NbMoS3Se (P3m1), Te substituting for S (site 2 of 3), 1 in 12 by PET-MAD-S 1.6 (machine-learned potential) (remark: doubtful: it includes the strain energy of another functional's geometry) → substitution energy E_sub 0.86 eV
β-Si3N4 by PBEsol → formation enthalpy -1.26 eV/atom [observed: formation enthalpy -828 kJ/mol (powder, 298.15 K, fluorine combustion calorimetry)]